HfZrRh2As2 in R3m, on the lattice of HfZrRh2Sb2 by evGW0@r2SCAN → calculated minimum direct band gap 0.471 eV
AlTaO4 in I41/a by evGW@r2SCAN → calculated minimum direct band gap 6.142 eV
Sr2OI2 in Ibam, +2% biaxial strain in the (100) plane by HSEsol+SOC → calculated minimum direct band gap 3.992 eV
La2RbCsO4 in P-6m2 by revM11 → calculated minimum direct band gap 9.714 eV
CdZn4S2Te3 in R3m, +0.8% biaxial strain in the (10-10) plane by HSE → calculated minimum direct band gap 1.258 eV, elastic strain energy 1.004 meV/atom, mean in-plane normal stress in the tension-positive convention 0.756 GPa
AlGaS2Se in Cm, under uniaxial strain of +2.4% in the [010] direction, other dimensions fixed by GW (G0W0 from HSE06) → calculated minimum direct band gap 3.682 eV
kesterite Cu2ZnGeS4 in I-4, +3% biaxial strain in the (110) plane by GGA-PBEsol → calculated minimum direct band gap 0.396 eV [measured: unstrained Cu2ZnGeS4 (I-4): band gap 2.25 eV (single crystal, spectroscopic ellipsometry at room temperature)]
AgCsPo in P4/nmm, under biaxial strain of +2% in the (001) plane by CAM-B3LYP+SOC → calculated minimum direct band gap 2.447 eV, elastic strain energy 2.506 meV/atom, mean in-plane normal stress in the tension-positive convention 0.502 GPa
KCsSb2SSe3 in P1, under biaxial strain of -2.25% in the (001) plane by HSE → calculated minimum direct band gap 2.345 eV
SnSe2 in P21 by HSE → calculated minimum direct band gap 1.905 eV [measured: SnSe2 (phase not stated): smallest direct gap 1.97 eV (single crystal, 77 K, allowed direct transitions, n-type, optical absorption)]
w-BN in P63mc, +2.4% uniaxial deformation along [1-100] by r²SCAN → calculated minimum direct band gap 8.378 eV [measured: BN (hexagonal layered, P63/mmc): smallest direct gap 6.36 eV (film, 300 K, photocurrent excitation spectroscopy)]
LiC in Immm by PBE0 → calculated minimum direct band gap 5.495 eV
tetragonal zircon BiVO4 in I41/amd, +1.6% biaxial strain in the (001) plane by HSE → calculated minimum direct band gap 3.916 eV
PbLi2GeS3Se in Cm, under biaxial strain of +1% in the (010) plane by r²SCAN → calculated minimum direct band gap 2.572 eV
ZrHfLa2O7 in Cm, pressure: 10 GPa by HLE17 → calculated minimum direct band gap 2.903 eV
ScAl2N3 in I-4m2 by GGA-PBEsol → calculated minimum direct band gap 2.363 eV